Simulation summary

TaPt (P4/nmm), (100) biaxial strain, ε = +1.5% by PET-OMat-S (machine-learned potential) → E_strain 4.371 meV/atom, average in-plane stress (tensile positive) 2.766 GPa
Mg₄Cu₄Sn₃Sb (P4̄3m) by PET-OMAD-S (machine-learned potential) → heat of formation -0.22 eV/atom
Ag₃TaSe₂Te₂ (Cmm2) by DFT-PBEsol → average volume per atom 29.8 A^3/atom
Ba₂Zn₂AsSbF₂ (P4mm), -1.5% strain applied along the [100] axis by GAM → E_strain 1.370 meV/atom, σ (uniaxial, tension positive) -1.139 GPa
Cd₄ZnS₅ (I4̄m2) by SevenNet-0 (machine-learned potential) → lowest Γ-point phonon frequency excluding acoustic modes (imaginary reported as negative) 41.46 cm^-1
PbHfO3 (R3m), at 10 GPa by MS-B86bl → calculated minimum vertical band gap 3.057 eV [observed: PbHfO3 (perovskite, Pbam) at ambient pressure: band gap 3.4 eV (optical measurement)]
Ni₂Cd₃ (P3̄m1) by DFT-PBEsol → C33 185.2 GPa, C44 28.54 GPa, isotropic Poisson ratio (VRH) 0.380, polycrystalline longitudinal elastic wave velocity vl 3.916 km/s, transverse elastic wave velocity in the polycrystal 1.722 km/s, θD from the mean sound velocity 225.8 K
ZnCdSn2P2As2 (C2), +3% uniaxial strain along [001], other dimensions held by DFT (r2SCAN) → E_strain 6.304 meV/atom, σ (uniaxial, tension positive) 2.621 GPa
Nb₃WO₈ (Pm3̄m), +0.8% strain applied along the [111] axis by DFT-PBEsol (remark: without LO-TO splitting) → highest-frequency Γ mode without LO–TO splitting 552 cm^-1
ScAl (P2₁/m) by DFT (r2SCAN) → average volume per atom 20.2 A^3/atom
BaIn2Se2Te2 (Cccm) by r2SCAN+D3(BJ)-ATM → average volume per atom 35.0 A^3/atom
AsSeCl (P3m1) by SG4 → conduction-band effective mass 0.28 m₀
NaO3 (P21) by hybrid DFT (HSE06) (remark: doubtful: it relaxed to a cell whose proportions differ from the given one's by over 8%; without LO-TO splitting) → highest-frequency Γ mode without LO–TO splitting 1136 cm^-1
Mg₃ZnSe₄ (R3̄m) by r2SCAN+D3(BJ) → conduction-band effective mass 0.28 m₀
molybdenum monophosphide (P6₃/mmc) by DFT (r2SCAN) → polycrystalline longitudinal elastic wave velocity vl 7.741 km/s, transverse elastic wave velocity in the polycrystal 4.655 km/s, θD from the mean sound velocity 629.1 K [observed: MoP (hexagonal WC-type, P-6m2): Debye temperature 573 K (single crystal, calorimetric, specific heat)]
MgCd₃ZnTe₅ (R3m) by DFT (r2SCAN) → heat of formation -0.65 eV/atom
HfRuVSi2 (I-4m2) by HISS (remark: doubtful; without LO-TO splitting) → highest-frequency Γ mode without LO–TO splitting 538 cm^-1
CuMg₂AlS₄ (I4̄) by DFT (r2SCAN) (remark: without LO-TO splitting) → highest-frequency Γ mode without LO–TO splitting 438 cm^-1
MoRu (Pmma) by DFT-PBEsol → DOS near EF (about ±0.2 eV) 1.232 states/eV per atom, G_VRH 105.5 GPa, E_Hill 283.8 GPa, isotropic Poisson ratio (VRH) 0.344, polycrystalline longitudinal elastic wave velocity vl 6.243 km/s, transverse elastic wave velocity in the polycrystal 3.042 km/s
wurtzite indium monoantimonide, +1.5% strain applied along the [0001] axis by DFT (r2SCAN) → lattice constant a 4.611 angstrom, c 7.724 angstrom, mass per unit volume 5.525 g cm⁻³, mean nearest-neighbor separation 2.841 angstrom, d_min(Sb–first shell) 2.841 angstrom, largest Sb–ligand distance in the first coordination shell 2.868 angstrom [observed: InSb (P63mc): a = 4.571, c = 7.522 Å (nanostructure, X-ray diffraction); unstrained InSb (zincblende, F-43m): density 5.8 g/cm³ (300 K)]
K₂Li₂SeTe (P4mm) by mBEEF → calculated band gap 3.35 eV
MgGeO3 (P21/m), +2.4% biaxial strain in the (001) plane by SevenNet-0+D3(BJ) (machine-learned potential) → E_strain 9.611 meV/atom, average in-plane stress (tensile positive) 5.282 GPa
c-boron monophosphide, -3.6% biaxial strain in (111), no Poisson relaxation by evGW0@PBEsol → calculated minimum vertical band gap 3.920 eV [observed: BP (F-43m): smallest direct gap 4.25 eV (film, photo- and electroreflectance)]
LuAl (Pm3̄m), uniaxial [001] strain of +1.6%, laterally clamped by DFT (r2SCAN) → mean nearest-neighbor separation 3.041 angstrom, d_min(Al–first shell) 3.041 angstrom, largest Al–ligand distance in the first coordination shell 3.041 angstrom
Li2SrTiO4 (I-42m) by sX-LDA → calculated band gap 6.61 eV
Al3Ga2Sb2As3 (Cm), +1% biaxial strain in the (001) plane by hybrid DFT (HSE06) (remark: without LO-TO splitting) → highest-frequency Γ mode without LO–TO splitting 352 cm^-1
Mg₃ZnSe₃Te (Pm), at the lattice parameters of Cd₃ZnSe₃Te by evGW0@r2SCAN → calculated minimum vertical band gap 3.303 eV
MgHgBe₂Te₄ (P3m1) by DFT (r2SCAN) → average volume per atom 28.3 A^3/atom
InGaAlBSb₄ (I4̄) by PET-OMAD-S (machine-learned potential) → C44 37.23 GPa, isotropic Poisson ratio (VRH) 0.273, HV (empirical estimate) 4.600 GPa, polycrystalline longitudinal elastic wave velocity vl 4.217 km/s, transverse elastic wave velocity in the polycrystal 2.357 km/s, θD from the mean sound velocity 260.9 K
NbVNi₂ (Imma) by HSE03 → calculated band gap 0.00 eV
Pd2P (Fm-3m) by HSEsol → calculated band gap 0.00 eV
Na2HgSnSe3S (P1) by DFT (r2SCAN) → average volume per atom 29.8 A^3/atom